Computed values

We ran SevenNet-l3i5 (machine-learned potential) on tetragonal Pt1 Si3 Sm1 (I4mm) and found that its atomic volume is 18 Å³ per atom.
When trigonal Ca1 O3 Sr2 (P$\bar{3}$m1) ((0001) biaxial strain, ε = -1.2%) is calculated with rigid-ion Morse (force field), the atomic volume is 16 Å³ per atom.
We ran PW91 on rutile-type CoF$_{2}$ and found that its magnetic moment per atom is 0.0 μB/atom.
We ran MACE-MPA-0 (machine-learned potential) on orthorhombic Li2 Nb1 Se7 Sr1 Ta1 (Cmmm) and found that its enthalpy of formation is -0.9 eV per atom.
We ran PBEsol on orthorhombic ordered Sn$_{0.375}$Ge$_{0.625}$ (Pmm2) and found that its atomic volume is 27 Å³ per atom.
When tetragonal Mg5 S2 Se2 Te1 (I$\bar{4}$m2) is calculated with PBE, the electron effective mass is 0.21 m₀.
We ran PBE on orthorhombic Ba1 Hf2 O6 Pb1 (Pmm2) and found that its atomic volume is 15 Å³ per atom.
We ran r²SCAN on orthorhombic Fe1 Ni1 (Pmm2) and found that its magnetic moment per atom is 1.7 μB/atom. Measurements on Fe0.5Ni0.5 (alloy, Fm-3m) find a saturation moment per atom of 1.65 μB (magnetisation).
We ran SevenNet-0+D3(BJ) (machine-learned potential) on AgYOS (Pmm2) and found that its bulk elastic modulus is 79 GPa.
When trigonal Co1 Ni1 Pt2 (P3m1) (+3% equibiaxial strain in (0001), other strain components zero) is calculated with PBEsol, the mean nearest-neighbor separation is 2.535 angstrom, the min. Pt–1NN distance is 2.616 angstrom and the d$_{max}$ from Pt to its first coordination shell is 2.925 angstrom.
We ran PBE on hexagonal C1 Nb1 (P6$_{3}$/mmc) and found that its mean density of states in a window of roughly ±0.2 eV centred on E$_{F}$ is 0.480 states/eV per atom.
We ran PBE on cubic CsPbBr3 (Pm-3m) (+2% uniaxial strain along [110], other dimensions held) and found that its E$_{strained}$ − E$_{unstrained}$ is 1.464 meV per atom and its uniaxial stress (tension positive) is 0.548 GPa.